First-principles data

Formula, Space group, Functional, Remark, Result, expt.
LaZn, Imma, SCAN+rVV10, doubtful: it includes the strain energy of another functional's geometry, formation energy from the elements -0.3 eV atom⁻¹, "LaZn (Pm-3m): formation enthalpy = -60 kJ/mol, or -0.311 eV per atom (give or take 0.053, at 298 K, by solution calorimetry in tin)"
ordered HfGe0.5Si0.5O4, Cmm2, DFT-r2SCAN, -, me* 0.76 m_e, -